DFT results

1. B3 beryllium telluride: GW (G₀W₀@PBE) calculated band-gap energy 2.82 eV [experimental value: band gap 2.8 eV]
2. rutile (titanium(IV) oxide): HSE06 calculated band-gap energy 3.31 eV [experimental value: band gap 3.0 eV (rutile, direct)]
3. Al<sub>3</sub>Cr (Pm-3m, No. 221): GGA-PBE calculated band-gap energy 0.00 eV
4. ZnSiN<sub>2</sub> (zinc silicon nitride) (R3m, No. 160), +1.5% biaxial strain in the (10-10) plane: HSE06 calculated band-gap energy 1.81 eV
5. HfZrO4 (I-4m2): GW (G₀W₀@PBE) calculated band-gap energy 5.90 eV
6. LaLuO3 (P3m1): GGA-PBE calculated band-gap energy 4.11 eV [experimental value: LaLuO3 (perovskite, Pnma): optical gap 5.6 eV]
7. Mg2Cd3SeTe4 (Cm), +3% uniaxial strain along [010]: PBE0@PBE calculated band-gap energy 2.49 eV
8. SnNa<sub>4</sub>O<sub>3</sub> (Cc, No. 9): PBEsol0 calculated band-gap energy 3.32 eV
9. inverse perovskite Sr<sub>3</sub>NSb: PBE0 calculated band-gap energy 1.70 eV [experimental value: optical gap 1.15 eV (at an unstated temperature, by diffuse reflectance, on a powder)]
10. NiCoRuSi<sub>6</sub> (P3m1, No. 156), +1.5% biaxial strain in the (0001) plane: r²SCAN calculated band-gap energy 0.00 eV
11. SnO2 (Fd-3m): GGA-PBE calculated band-gap energy 1.35 eV [experimental value: SnO2 (P42/mnm): band gap 3.54 eV]
12. MoW<sub>2</sub>O<sub>9</sub> (Cmmm, No. 65): HSE06@PBE calculated band-gap energy 1.86 eV
13. cubic calcium zirconium trioxide: HSE06@PBE calculated band-gap energy 5.21 eV
14. T2-Al<sub>2</sub>MgC<sub>2</sub>: GGA-PBEsol calculated band-gap energy 1.64 eV
15. SnCdMgGeO<sub>6</sub> (R3, No. 146), -1% uniaxial strain along [1-100]: r²SCAN calculated band-gap energy 2.27 eV
16. Ta<sub>5</sub>W<sub>3</sub> (Cmm2, No. 35), on the lattice of W3Mo5: GGA-PBEsol calculated band-gap energy 0.00 eV
17. ordered Ge<sub>0.5</sub>Sn<sub>0.5</sub>O (P4/nmm, No. 129): GLLB-SC calculated band-gap energy 1.05 eV
18. Hg<sub>2</sub>B (P4<sub>2</sub>/mnm, No. 136): GGA-PBEsol calculated band-gap energy 0.00 eV
19. AgRbO (I4/mmm, No. 139), -1% biaxial strain in the (100) plane: PBE0@PBE calculated band-gap energy 3.70 eV
20. Sn<sub>2</sub>AlLiP<sub>4</sub> (I-4, No. 82): HSE06@PBE calculated band-gap energy 1.83 eV
21. Al3PAsSb (Imm2): revPBE calculated band-gap energy 1.18 eV
22. IrRu<sub>3</sub>O<sub>8</sub> (Cmmm, No. 65), -1% biaxial strain in the (010) plane: r²SCAN calculated band-gap energy 0.00 eV
23. vacancy-ordered double perovskite caesium hexachloroplatinate: GLLB-SC calculated band-gap energy 3.56 eV [experimental value: optical gap 2.16 eV (powder)]
24. ordered Ga<sub>0.5</sub>Al<sub>0.5</sub>N (P3m1, No. 156), +1.5% uniaxial strain along [1-100], other dimensions held: HSE06@PBE calculated band-gap energy 4.06 eV